La3BiO6 (R-3), P substituting for O (site 2 of 2), 1 in 24 by DD-r2SCANH (remark: doubtful) → calculated widest gap in the density of states around EF 2.297 eV
SiP (silicon monophosphide) (R-3m) by HSE06+D3 → volume per atom 21 Å3/atom; vs measured: SiP (Cmc21): volume = 20.64 Å³/atom (293 K, diffraction)
AuPd2 (I4/mmm), zirconium-for-gold substitution, 1 of 9 replaced by BEEF-vdW → mean density of states in a window of roughly ±0.4 eV centred on EF 0.965 states/eV per atom
AlPdAg7 (Imm2) by DFT-LDA → mean density of states in a window of roughly ±0.4 eV centred on EF 0.287 states/eV per atom
L10 VIr (P4/mmm), (101) surface, 4.4 Å film by MS-PBEl (remark: doubtful: it includes the strain energy of another functional's geometry) → specific surface energy 2.5 J m-2
MnTlCs2Cl6 (Fm-3m) by PET-OMat-S (machine-learned potential) → bulk modulus K 18 GPa
La2Rh3Au (R-3m) by HISS → mean density of states in a window of roughly ±0.4 eV centred on EF 0.515 states/eV per atom
ZrHf2ScN4 (P2/m), neutral hafnium-site vacancy (site 1 of 2), 32 atoms/cell by SG4 → mean density of states in a window of roughly ±0.4 eV centred on EF 0.235 states/eV per atom
ScY5N6 (C2/m), hafnium-for-yttrium substitution (site 3 of 3), 1 of 15 replaced by HSE (remark: doubtful: it includes the strain energy of another functional's geometry) → energy of substitution -0.6 eV
Ru6Mo(100) (C2/m), t_film = 8.4 Å by HSE → mean density of states in a window of roughly ±0.2 eV centred on EF 0.717 states/eV per atom
SnMnTl2Te4 (I-42m), magnesium-for-thallium substitution, 1 of 8 replaced by r²SCAN (remark: not the ground state) → total spin magnetic moment of the cell 19 μB, maximum spin magnetic moment on a single atom 4.505 μB
K2RbSbBr6 (R3), tellurium-for-bromine substitution (site 2 of 2), 1 of 18 replaced by HISS → calculated E_LUMO − E_HOMO 1.794 eV, total spin magnetic moment of the cell 1 μB, maximum spin magnetic moment on a single atom 0.547 μB
Zr2PbBaO6 (Fm-3m) by r²SCAN → CBM effective mass 0.39 mₑ
ordered Ba0.75Ca0.25RuO3 (Amm2) by r²SCAN (remark: doubtful: it includes the strain energy of another functional's geometry) → formation energy from the elements -2.0 eV atom⁻¹
GeS2 (germanium(IV) sulfide) (P42/nmc), tungsten-for-germanium substitution, 1 of 8 replaced by r2SCAN0 → calculated widest gap in the density of states around EF 1.207 eV, calculated E_LUMO − E_HOMO 1.207 eV; vs measured: undoped GeS2 (amorphous): optical gap = 3.2 eV (298 K, approximate)
Heusler InNi2Sc, niobium-for-scandium substitution, Nb doping level: 25% by r2SCAN+rVV10 → mean density of states in a window of roughly ±0.4 eV centred on EF 0.656 states/eV per atom
ordered InP0.2As0.2Sb0.6 (Imm2) by r2SCAN+SOC (remark: doubtful: it includes the strain energy of another functional's geometry) → formation energy from the elements -0.3 eV atom⁻¹
IrVNbTi, (110) film, ca. 13 Å thick, outermost iridium exchanged for platinum by HSE → mean density of states in a window of roughly ±0.2 eV centred on EF 0.571 states/eV per atom
AlPt2Co3(101) (P4/mmm), t_film = 10.4 Å by HSE → calculated E_gap 0.0 eV
ordered Sr0.5Ca0.5Y2O4 (F-43m) by MACE-MPA-0 (machine-learned potential) → volume per atom 17 Å3/atom
Al3Mo5(001) (I4/mcm), t_film = 11.1 Å by vdW-DF3-opt2 → mean density of states in a window of roughly ±0.2 eV centred on EF 0.724 states/eV per atom
SrAu2Zn2 (I4/mmm), (100) surface, 8.4 Å film by GGA-PBEsol (remark: doubtful) → mean density of states in a window of roughly ±0.2 eV centred on EF 0.453 states/eV per atom
2Ha-tantalum(IV) selenide, gold-for-tantalum substitution, 1 of 8 replaced by r²SCAN (remark: doubtful: the cells may differ in a second way, such as a distortion that only some of them made, so their differences needn't come from the stated change) → mean density of states in a window of roughly ±0.4 eV centred on EF 0.400 states/eV per atom
InPt2Ba (P63/mmc), rubidium-for-barium substitution, 1 of 8 replaced by optPBE-vdW (remark: doubtful: it includes the strain energy of another functional's geometry) → energy of substitution 1.9 eV
Ag5IrCa6 (C2/m), cadmium-for-silver substitution (next to 8 Ca), 1 of 15 replaced by GGA-PBEsol → energy of substitution 0.1 eV
ordered AlP0.5As0.5 (R-3m), neutral arsenic-site vacancy, 32 atoms/cell by HSE → mean density of states in a window of roughly ±0.4 eV centred on EF 0.173 states/eV per atom
Cu4Pd5 (I4/mmm) by PBEsol+DMFT → maximum PM-phase persistent d-shell moment 0.034 μB, max. instantaneous d moment 0.617 μB, quasiparticle mass enhancement 1.043
InZr2N (P63/mmc), phosphorus-for-nitrogen substitution, P doping level: 25% by rMS-RPBEl → mean density of states in a window of roughly ±0.4 eV centred on EF 0.424 states/eV per atom
Rb2TeCl6 (rubidium hexachlorotellurate(IV)) (I4/m) by mBEEF (remark: doubtful: it includes the strain energy of another functional's geometry) → formation energy from the elements -1.5 eV atom⁻¹; vs measured: Rb2TeCl6 (Fm-3m): formation enthalpy = -1237 kJ/mol (single crystal, 298 K)
InSn2SbSe5 (P21), aluminum-for-tin substitution (2-fold site), 1 of 8 replaced by DFT-LDA (remark: doubtful: it includes the strain energy of another functional's geometry) → energy of substitution 0.4 eV
B20 nickel monosilicide (P213), zinc-for-silicon substitution, 1 of 16 replaced by HSE (remark: doubtful: it includes the strain energy of another functional's geometry) → energy of substitution -0.9 eV
K2RuCl4Br2 (I4/mmm), (101) surface, 11.4 Å film by r²SCAN → electron affinity χ 5.6 eV